compound & symmetry & case & method & remark & result & measured \\
\hline
Ni$_{3}$Pt$_{13}$ & No. 38 & Au substitutional on Ni (next to 2 Ni and 10 Pt), 1 in 6 & HSE06 & - & density of states within about 0.4 eV of the Fermi level 0.609 states/eV per atom; spin polarisation near the Fermi level -21.55 %; net spin moment of the cell 15.99 μB; largest spin moment on one atom 1.479 μB & - \\
Na$_{2}$CsF$_{3}$ & No. 71 & - & r2SCAN+SOC & - & hole mass (harmonic mean over directions) 2.135 m_e & - \\
Al$_{2}$Y$_{4}$La & - & (11$\bar{2}$0) slab, about 8 Å thick (on the ordered crystal's own axes) & r2SCAN & - & density of states within about 0.2 eV of the Fermi level 1.229 states/eV per atom & - \\
Ni6AuZn5 & P2/m & neutral Zn vacancy (next to 8 Ni and 4 Zn), 24-atom cell, from the pure elements & optB86b-vdW & doubtful: it includes the strain energy of another functional's geometry & formation energy 2.1 eV & - \\
AlAgBaH$_{6}$ & No. 216 & Cd substitutional on Al, 1 in 4 & PBEsol & - & lattice constant a 7.716 Å; mean distance from the doped site to its 6 nearest neighbours 2.024 Å; change in volume per atom 1.992 % & - \\
AgPbBr3 & Pm & neutral Br vacancy (site 1 of 3), 35-atom cell, from the pure elements & PBEsol & - & formation energy 2.8 eV & - \\
Cu$_{3}$Ag$_{7}$ & No. 38 & - & PBEsol & without LO-TO splitting & highest zone-center phonon 208 cm⁻¹ & - \\
BiCoZr$_{3}$ & No. 11 & (100) surface, 13.5 Å film & HSE06 & doubtful: it includes the strain energy of another functional's geometry & surface energy 1.1 J/m² & - \\
PtScY & No. 189 & (10$\bar{1}$0) surface, 18.3 Å film & HSE06 & - & density of states within about 0.2 eV of the Fermi level 0.782 states/eV per atom & - \\
UH₂O₄ & #64 & Nb_{U} center, 1 in 8 & PBEsol & - & net spin moment of the cell 0.927 μB; largest spin moment on one atom 0.108 μB & - \\
TaTi$_{3}$Ge$_{2}$Si$_{6}$ & No. 21 & neutral Si on the Ge site, 24-atom cell, from the pure elements & r2SCAN+SOC & doubtful: it includes the strain energy of another functional's geometry & formation energy -0.3 eV & - \\
Cd$_{2}$MgO$_{3}$ & No. 36 & (100) surface, 15.8 Å film & vdW-DF3-opt2 & - & electron affinity 5.1 eV & - \\
Cu$_{4}$Pd$_{4}$Pt & No. 139 & (110) surface, 11.4 Å film & LDA & - & work function 5.2 eV & - \\
NaKPH & No. 156 & (11$\bar{2}$0) surface, 12.4 Å film & HSE06 & - & surface energy 0.4 J/m² & - \\
NiCoZrHf & No. 38 & (110) surface, 7.6 Å film & HSE12s & - & computed band gap 0.0 eV & - \\
In$_{7}$AsSb$_{6}$ & No. 160 & neutral vacancy on the Sb sublattice (site 4 of 6), 42-atom cell, from the pure elements & r2SCAN+D3(BJ) & doubtful: it includes the strain energy of another functional's geometry & formation energy 2.8 eV & - \\
RhNb & No. 51 & - & PET-OMat-S (machine-learned potential) & - & volume 16 Å³ per atom & RhNb (P4/mmm): volume 15.38 Å³/atom (diffraction) \\
D1a Ni$_{4}$W & - & - & r2SCAN & - & volume 11 Å³ per atom & volume 11.67 Å³/atom (diffraction) \\
Sn$_{2}$InSe$_{4}$ & No. 122 & - & PBEsol & - & computed band gap 0.0 eV & - \\
Sn$_{4}$Au$_{2}$Pd & No. 12 & (010) surface, 10.4 Å film & vdW-DF3-opt2 & - & computed band gap 0.0 eV & - \\
CrI$_{3}$ & No. 148 & 2D slab, 2 layers & HSE06+D3(BJ) & - & ionization energy 6.4 eV & - \\
Ta4VMo & P4/mmm & (101) surface, 12.1 Å film & r2SCAN+SOC & - & work function 3.8 eV & - \\
Pb$_{2}$ScBa$_{3}$O$_{9}$ & No. 164 & neutral vacancy on the Ba sublattice (site 2 of 2), 30-atom cell & r2SCAN & - & mean outward shift of the defect site's first shell of neighbours 0.082 Å; largest shift of a host atom 0.174 Å & - \\
PtY$_{4}$Se$_{2}$S & No. 10 & neutral vacancy on the Pt sublattice, 32-atom cell & PBEsol & - & density of states within about 0.4 eV of the Fermi level 0.530 states/eV per atom & - \\
Co$_{3}$PdSiGe$_{3}$ & No. 8 & (010) surface, 7.1 Å film & r2SCAN & - & mean distance to the nearest neighbour 2.287 Å; distance between the film's outermost nuclei 6.140 Å; shortest distance between two atoms 2.198 Å & - \\
Ga$_{2}$Cu$_{4}$Au$_{5}$ & No. 12 & (100) surface, 8.6 Å film & PET-OMat-S (machine-learned potential) & - & surface energy 1.0 J/m² & - \\
Hf$_{5}$YN$_{6}$ & No. 12 & neutral vacancy on the Hf sublattice (site 1 of 3), 36-atom cell & HSE06 & - & density of states within about 0.4 eV of the Fermi level 0.175 states/eV per atom & - \\
Fe$_{6}$V$_{7}$ & No. 166 & (10$\bar{1}$1) surface, 11.9 Å film & PBEsol & doubtful & magnetic moment 0.4 μB per atom & - \\
AlHgSCl & No. 156 & - & HSE06 & - & computed band gap 2.0 eV & - \\
BiPd$_{3}$Hf$_{3}$Sb$_{2}$ & No. 189 & - & r2SCAN & - & formation energy -0.5 eV per atom & - \\
B1 ScSe & - & Cl substitutional on Se, 1 in 16 & r2SCAN+SOC & - & substitution energy 1.1 eV & - \\
In3Ga3STe5 & - & neutral Te-on-S antisite in a sheet, 60-atom cell & LDA & doubtful & ionization energy 5.3 eV & - \\